| compound | space group | system | theory | remark | result | experimental value |
|---|---|---|---|---|---|---|
| Sn3CuO4 | - | sheet | DFT (LDA) | - | mean density of states in a window of roughly ±0.4 eV centred on E_F 0.232 states/eV per atom | - |
| ZrSe2 | R-3m | sheet, N = 4 layers | r2SCAN+D3(BJ) | - | CBM depth below vacuum 5.3 eV | ZrSe2 (P-3m1): electron affinity 5.02 eV ((001) face, photoemission threshold minus known band gap) |
| W2Rh3Zn(110) | P4/mmm | film 5.9 angstroms in thickness | r2SCAN+SOC | - | E_vac − E_F 4.7 eV | - |
| Ta2CSb2 | R-3m | sheet, 1L nanosheet | optB88-vdW | doubtful | E_vac − E_F 4.5 eV | - |
| Nb4GaC2P | P-6m2 | neutral P vacancy (V_P), 32-atom supercell, referenced to the pure elements | hybrid DFT (HSE06) | doubtful: it includes the strain energy of another functional's geometry | ΔE_f 3.0 eV | - |
| Sc6PtSe5 | C2/m | neutral Se vacancy (site 1 of 3), 36-atom cell | hybrid DFT (HSE06) | - | mean density of states in a window of roughly ±0.4 eV centred on E_F 0.344 states/eV per atom | - |
| Pd4Ag(010) | Immm | film 7.8 angstroms in thickness | HISS | - | mean density of states in a window of roughly ±0.2 eV centred on E_F 0.712 states/eV per atom | - |
| HfS2 | R-3m | sheet, N = 2 layers | MGGAC | - | calculated energy band gap 1.8 eV | bulk HfS2 (P-3m1): band gap 1.7 eV |
| Pb3Sn2S3Se2 | I4mm | (110) surface, 11.8 Å film | DFT (LDA) | doubtful: it includes the strain energy of another functional's geometry | surface energy per unit area 0.3 J m⁻² | - |
| rutile VO2 | P42/mnm | (101) surface, 9.5 Å film | WC | - | calculated energy band gap 0.0 eV | bulk VO2 (monoclinic M1, P21/c): optical gap 0.6 eV (insulating phase) |
| 1T-NbTe2 | - | - | MVS | - | mean density of states in a window of roughly ±0.2 eV centred on E_F 0.606 states/eV per atom; average Fermi velocity 4.686 10⁵ m/s | - |
| Hf4CN3 | C2/m | neutral N vacancy (V_N) (site 1 of 4), 48-atom supercell, referenced to the pure elements | DFT-PBEsol | - | ΔE_f 3.4 eV | - |
| Ir4Al | I4/m | - | DFT-PBEsol | - | calculated energy band gap 0.0 eV | - |
| SrAuAg | P-6m2 | (11-20) surface, 11.8 Å film | DFT (r2SCAN) | - | mean nearest-neighbour distance 2.916 Å; film thickness t from the outermost nuclear positions 9.684 Å; shortest interatomic distance 2.712 Å | - |
| MgSnO2 | Aem2 | neutral O vacancy (V_O) (5-fold site), 32-atom supercell, referenced to the pure elements | r2SCAN+D3(BJ) | - | ΔE_f 6.0 eV | - |
| Fe3Co3PdNi9 | Pm | Au atom occupying a Co lattice site (Au_Co) (next to 1 Co, 2 Fe, 7 Ni and 2 Pd), site fraction 1/6 | DFT (r2SCAN) | - | mean density of states in a window of roughly ±0.4 eV centred on E_F 0.782 states/eV per atom; spin polarisation near the Fermi level -66.02 %; total magnetization of the cell 40.35 μ_B; largest on-site spin moment 3.146 μ_B | - |